When tetragonal SrCu4Au8 [I4/mmm] is calculated with DFT (r2SCAN), the interband ε2 (3 eV) is 8.5 and the interband ε2 (5 eV) is 4.5.
When PtBi3Te [P21/m] is calculated with r2SCAN+rVV10, the states at the Fermi level is 0.29 per eV per atom.
We ran DFT (r2SCAN) on monoclinic ZrTa6C3S6 [C2/m] and found that its resistivity times mean free path along worst axis is 44.3 ×10⁻¹⁶ Ω m².
When monoclinic Co3Ni2Rh2 [C2/m] is calculated with DFT (r2SCAN), the formation energy is 0.01 eV/atom.
When tetragonal CuAuGa [I4mm] is calculated with DFT (r2SCAN), the formation energy is -0.09 eV/atom.
We ran r2SCAN+rVV10 on triclinic C8H12I2N4Se2 [P-1] and found that its hole mass (at 13° from [01−1]) is 2.9 m_e, its hole mass (at 18° from a) is 6.6 m_e and its hole mass (at 7° from [1−1−1]) is 18 m_e.
We ran r2SCAN+U on CsMnP4O12 [P21] and found that its other spins edge below the valence band top is 0.63 eV and its other spins edge above the conduction band bottom is 2.06 eV.
When tetragonal Y2RuAl4Ge2 [I4/mmm] is calculated with DFT (r2SCAN), the electrons per atom (filled shells, Ge 4s) is 1.3, the band centre from the Fermi level (filled shells, Ge 4s) is -8.68 eV, the electrons per atom (filled shells, Ge 4p) is 3.0 and the band centre from the Fermi level (filled shells, Ge 4p) is -2.77 eV.
When RbGeTaS5 [P-1] is calculated with r2SCAN+rVV10, the gap slope with pressure is -121 meV/GPa, the calculated gap slope with log volume is 2.42 eV, the calculated least direct gap slope with log volume is 2.40 eV and the hydrostatic bulk modulus is 20.0 GPa.
When LiHoO2 [P21/c] is calculated with hybrid DFT (HSE06) (remark: 4f levels left out), the calculated band gap is 5.70 eV.
When orthorhombic AgGeTe2 [Pmn2_1] is calculated with r2SCAN+rVV10, the volume is 29.2 Å³/atom.
When cubic LiCu3TiSe4 [P-43m] is calculated with hybrid DFT (HSE06), the calculated least direct gap is 2.68 eV and the calculated band gap with spin-orbit coupling is 2.20 eV. In experiments on it, the band gap is 1.86 eV (powder, diffuse reflectance).
We ran DFT (r2SCAN) on orthorhombic Ca3LaSn2 [Pmc2_1] and found that its formation energy is -0.74 eV/atom.
When triclinic La5Gd3O12 [P1] is calculated with DFT (r2SCAN), the electron effective mass is 0.74 m_e.
We ran DFT (r2SCAN) on trigonal Sr3Ni2Zn2P4 [P-3m1] and found that its states at the Fermi level per eV per atom of its element (Sr 4d) is 0.16, its states at the Fermi level per eV per atom of its element (Ni 3d) is 1.20, its states at the Fermi level per eV per atom of its element (Zn 3d) is 0.002 and its states at the Fermi level per eV per atom of its element (P 3p) is 0.29.
We ran DFT (r2SCAN) on cubic CoSb3 (cobalt triantimonide) [Im-3] and found that its bulk over shear modulus is 1.40, its longitudinal sound speed is 4.87 km/s, its transverse sound speed is 2.95 km/s, its mean sound speed is 3.26 km/s, its Debye temperature is 340 K and its minimum lattice thermal conductivity is 0.74 W/(m K). In experiments on it, the longitudinal speed of sound is 4.65 km/s (skutterudite, 298 K, 95% dense), the transverse speed of sound is 2.83 km/s (skutterudite, 298 K, 99% dense), the mean speed of sound is 2.93 km/s (pulse echo) and the Debye temperature is 307 K (from the speed of sound).